Simulation summary

rock-salt MgS, -1% isotropic strain within the (001) plane by PBEsol → average volume per atom 17.1 Å3/atom; vs experiment: unstrained MgS (Fm-3m): volume 17.61 Å³/atom (diffraction)
LiPd (space group P-6m2) by PBEsol → Debye temperature (elastic) 329.9 K
MgO by WC → average volume per atom 9.4 Å3/atom; vs experiment: volume 9.35 Å³/atom (300 K, diffraction)
wurtzite BP (space group No. 186), at 1.5 GPa by PET-OMat-S+D3(BJ) (machine-learned potential) → average volume per atom 11.3 Å3/atom; vs experiment: BP (F-43m) at ambient pressure: volume 11.77 Å³/atom (diffraction)
rock-salt LiCl, +3% (110) biaxial strain, out-of-plane dimension fixed by r2SCAN (remark: doubtful) → strain energy Es 8.186 meV per atom
ScAlN2 (space group P3m1), +1.6% biaxial strain in the (0001) plane by PBEsol → average volume per atom 12.2 Å3/atom
ordered Ga0.5Sc0.5N (space group No. 166), keeping the GaAlN2 lattice by PBEsol → mean nearest-neighbor separation 2.056 Å, ⟨d⟩ from the Sc site to its 6 NNs 2.102 Å
xenotime YPO4 by PBE → average volume per atom 12.3 Å3/atom; vs experiment: volume 11.94 Å³/atom (diffraction)
TiTaRuAl (space group No. 99) by r2SCAN → E_f -0.36 eV atom⁻¹
wurtzite ZnO (space group P63mc), -1% biaxial strain in the (0001) plane by PBEsol → c13 118.0 GPa, c33 236.2 GPa, c44 33.35 GPa, strain energy Es 2.043 meV per atom, avg. in-plane stress (+ = tension) -2.111 GPa, Poisson's ratio from the Hill-averaged bulk and shear moduli 0.384; vs experiment: unstrained ZnO (P63mc): C33 210.9 GPa (single crystal); unstrained ZnO (wurtzite, P63mc): C13 105 GPa, C44 42 GPa, Poisson's ratio 0.357 (single crystal, 293 K, Hill average from single-crystal constants, ultrasonic pulse)
CuNiAl2 (space group No. 225) by PBEsol → density 5.973 g/cm^3, mean nearest-neighbor separation 2.515 Å, lattice parameter a 5.808 Å, ⟨d⟩ from the Cu site to its 8 NNs 2.515 Å
ZrPtGe (space group No. 216), +2% (111) biaxial strain, out-of-plane dimension fixed by PBE → strain energy Es 15.17 meV per atom, avg. in-plane stress (+ = tension) 6.099 GPa
BN (space group F-43m), -1.2% uniaxial strain along [110] by PBEsol → average volume per atom 5.8 Å3/atom; vs experiment: unstrained BN (F-43m): volume 5.91 Å³/atom (diffraction)
NaSbF6 (space group No. 225), at 5 GPa by PBE → average volume per atom 17.0 Å3/atom; vs experiment: NaSbF6 (Fm-3m) at ambient pressure: volume 17.13 Å³/atom (diffraction)
half-Heusler ZrCoSb (space group No. 216) by PBEsol → calculated Eg 1.07 eV
K2Te (space group No. 225), uniaxial strain ε = -1% along [001] by PBEsol → average volume per atom 43.6 Å3/atom; vs experiment: unstrained K2Te (Fm-3m): volume 46.50 Å³/atom (diffraction)
TiSi (space group No. 225) by PBEsol → average volume per atom 16.0 Å3/atom
B2 MgY (space group No. 221) by r2SCAN → intrinsic resistivity at 300 K 31.5 μΩ·cm
Mo2CGe (space group No. 187) by LDA → E_f -0.06 eV atom⁻¹
TaWSi (space group No. 156) by WC → electronic DOS in a window of about ±0.2 eV centered on the Fermi energy 0.571 states/eV per atom, average Fermi velocity 5.147 10⁵ m/s
CdTe, +0.5% isotropic strain within the (001) plane by SCAN → hole effective mass (harmonic mean over directions) 0.180 m_0, strain energy Es 0.618 meV per atom, avg. in-plane stress (+ = tension) 0.196 GPa; vs experiment: unstrained CdTe (F-43m): hole mass 0.72 m_e
NaZnSb (space group No. 129), -2% isotropic strain within the (001) plane by LDA (remark: doubtful) → electronic DOS in a window of about ±0.2 eV centered on the Fermi energy 0.064 states/eV per atom
pyrite-type RhSe2, keeping the OsSe2 lattice by PBEsol → electronic DOS in a window of about ±0.4 eV centered on the Fermi energy 0.651 states/eV per atom
ZnSe, -1.6% isotropic strain within the (001) plane by PBEsol → density 5.445 g/cm^3, mean nearest-neighbor separation 2.428 Å, shortest Zn–neighbor distance in the first coordination shell 2.428 Å, distance from Zn to its farthest first-shell neighbor 2.428 Å, lattice strain Δd/d0 of the (001) planes 1.914 %; vs experiment: unstrained ZnSe (F-43m): density 5.26 g/cm³ (300 K)
VZrC2 (space group No. 187) by r2SCAN → E_f -0.47 eV atom⁻¹
delafossite LaCuO2, at 4 GPa by PBE+U → calculated Eg 3.07 eV
calcite-type ZnCO3 by PBEsol → c13 82.02 GPa, c33 156.0 GPa, c44 43.48 GPa, Poisson's ratio from the Hill-averaged bulk and shear moduli 0.315, polycrystalline longitudinal elastic wave velocity vl 6.785 km/s, isotropic aggregate VS 3.524 km/s
NbCo2Al (space group No. 123) by SevenNet-0 (machine-learned potential) → bulk modulus 223 GPa
IrAu (space group No. 187) by PBEsol → average volume per atom 15.5 Å3/atom
defect chalcopyrite ZnIn2Se4 by PET-OMAD-S (machine-learned potential) → polycrystalline shear modulus in the Voigt-Reuss-Hill approximation 17.89 GPa, isotropic Young's modulus in the Voigt–Reuss–Hill (VRH) scheme 45.46 GPa, c11 46.31 GPa, c12 27.44 GPa, c13 25.34 GPa, c33 48.12 GPa
LaNi2B2C (space group I4/mmm) by PBEsol → intrinsic resistivity at 300 K 14.8 μΩ·cm
iodargyrite (AgI), at 2 GPa by PBEsol → bulk modulus 44 GPa; vs experiment: AgI (β, P63mc) at ambient pressure: bulk modulus 24 GPa